Computed values

NaBaBi (F-43m) was studied in PET-OMat-S (machine-learned potential), where its modulus of rigidity (Hill average) equals 7.83 GPa, its Young's modulus (Voigt–Reuss–Hill average) equals 20.72 GPa, its C11 equals 33.74 GPa, its C12 equals 12.52 GPa, its C44 equals 6.38 GPa and its Poisson's ratio (Hill) equals 0.324.

When HfSiO4 (I41/amd) is measured, the volume is 10.73 Å³/atom (diffraction). zircon-type hafnium orthosilicate was studied in BLYP, where its average volume per atom equals 11.3 Å³ per atom.

Within DFT (r2SCAN), InAu2Bi (Pm, no. 6) (at 8 GPa) is found to have a density of electronic states g(E) within roughly 0.2 eV on either side of the Fermi level of 0.358 states/eV per atom and a mean magnitude of the group velocity on the Fermi surface of 10.31 10⁵ m/s.

Within HISS, BaAg2SnO4 (I222, no. 23) is found to have a calculated band gap of 1.70 eV.

Within hybrid DFT (HSE06), Hf3TiRu2Pt2Sb4 (C2, no. 5) is found to have an avg. distance from Ti to its 10 NNs of 2.941 Å and an avg. distance from Hf to its 10 NNs of 2.965 Å.

Within DFT-PBEsol, ScMnPb (P63/mmc) is found to have a magnetic moment of 0.88 Bohr magnetons per atom.

MgK2ZnF6 (Fm-3m, no. 225) was studied in GAM, where its electron band mass equals 0.54 m_e.

Within DFT-PBEsol, HfTiMoPd (P4mm, no. 99) is found to have a Debye temperature from elastic constants of 310.8 K.

Experiment gives VC0.5 (alloy, orthorhombic, Pbcn) a band gap of 0 eV (a metal, no gap). Within hybrid DFT (HSE06), divanadium carbide (P-31m, no. 162) is found to have a calculated band gap of 0.00 eV.

BaMgRh2N2 (P4/mmm) was studied in HSE12s, where its lowest zone-center optical phonon frequency (negative if imaginary) equals -121.1 cm^-1.

AgSn2 (I4/mcm, no. 140) was studied in DFT-PBEsol, where its unit-cell parameter a equals 6.977 Å, its c lattice constant equals 5.659 Å, its volumetric mass density equals 8.326 g/cm3 and its mean distance to the closest neighbouring atom equals 2.938 Å.

Zn4InGaO7 (P63/mmc, no. 194) (+2.4% biaxial strain in the (0001) plane, other dimensions held) was studied in r²SCAN+D3(BJ), where its average high-frequency dielectric constant equals 4.262 and its isotropically averaged refractive index n(λ → ∞) equals 2.064.

Sn2HfSiO6 (R3) (-1% biaxial strain in the (0001) plane) was studied in DFT (LDA), where its calculated minimum direct energy gap equals 3.265 eV.

Ti2CrH2 (I4/mmm, no. 139) was studied in OFR2, where its formation energy from the elements equals -0.25 eV/atom.

Within DFT-PBEsol, Lu2AgP2O (C2/m, no. 12) is found to have a formation energy from the elements of -1.63 eV/atom.

Within r²SCAN+D3(BJ), Ca5VO6 (C2/m) (-1% uniaxial strain along [010]) (remark: not the ground state) is found to have a calculated band gap of 1.36 eV.

MgZnGa (P63/mmc, no. 194) was studied in HSEsol, where its density of electronic states g(E) within roughly 0.2 eV on either side of the Fermi level equals 0.315 states/eV per atom.

TiCr3 (Immm) was studied in MACE-MPA-0 (machine-learned potential), where its lowest zone-center optical phonon frequency (negative if imaginary) equals 157.0 cm^-1.

HfTiSi (Ima2, no. 46) was studied in hybrid DFT (HSE06), where its density of electronic states g(E) within roughly 0.2 eV on either side of the Fermi level equals 0.311 states/eV per atom.

Within DFT (r2SCAN), TiTa2Nb3 (P4/mmm) (on the lattice of TiTa2Mo3) is found to have a density of electronic states g(E) within roughly 0.2 eV on either side of the Fermi level of 1.437 states/eV per atom.

Within HSE06+BSE, Ra2YSbO6 (Immm, no. 71) (on the lattice of Ra2YBiO6) is found to have a binding energy of the lowest zero-momentum exciton of 0.644 eV and a refractive index n at 589 nm with electron-hole interaction of 2.077.

Sb2STeSe (P2/m, no. 10) was studied in SOGGA11-X, where its calculated minimum direct energy gap equals 1.487 eV.

Measurements on LiGaSe2 (Pna21) find a volume of 22.98 Å³/atom (diffraction). chalcopyrite LGSe was studied in SevenNet-0 (machine-learned potential), where its average volume per atom equals 24.3 Å³ per atom.

Within OFR2, CsRb3Tl2Ag2Te4 (Pm, no. 6) is found to have an average volume per atom of 37.4 Å³ per atom.

MnCo3Ga4 (P4/mmm) (+1% uniaxial strain along [001]) was studied in PET-OMat-S (machine-learned potential) (remark: doubtful: it relaxed to a cell whose proportions differ from the given one's by over 8%), where its lowest zone-center optical phonon frequency (negative if imaginary) equals 78.72 cm^-1.

Sr2Cd4AlInSi2 (C2) (at 0.5 GPa) was studied in DFT (r2SCAN), where its lowest zone-center optical phonon frequency (negative if imaginary) equals 50.43 cm^-1.

Within DFT (r2SCAN), Rh2CdCu3 (Cmmm) is found to have a volumetric mass density of 10.40 g/cm3, a mean distance to the closest neighbouring atom of 2.603 Å, a unit-cell parameter a of 3.880 Å, a unit-cell edge length b of 11.61 Å, a c lattice constant of 3.608 Å and an average of the 12 shortest interatomic distances from the Cu site of 2.679 Å.

Within PET-MAD-S 1.6 (machine-learned potential), CuAuZnPbSe4 (I-4, no. 82) (remark: without LO-TO splitting) is found to have a maximum zone-center phonon frequency (no LO-TO splitting) of 202 cm^-1.

Within DFT (r2SCAN), CaF2-type nickel disilicide (+4.5% shear strain between [110] and [001]) is found to have a lowest zone-center optical phonon frequency (negative if imaginary) of 297.5 cm^-1.

Within DFT-PBEsol, HfZrBi2S2 (Imm2) is found to have a lowest zone-center optical phonon frequency (negative if imaginary) of -97.77 cm^-1.

dolomite CaMgC2O6 (+1% uniaxial strain along [0001]) was studied in DFT-PBEsol, where its strain energy equals 0.174 meV per atom and its tension-positive uniaxial stress equals 0.829 GPa.

Within HISS, Au5InF8 (I-4m2) is found to have an average volume per atom of 15.4 Å³ per atom.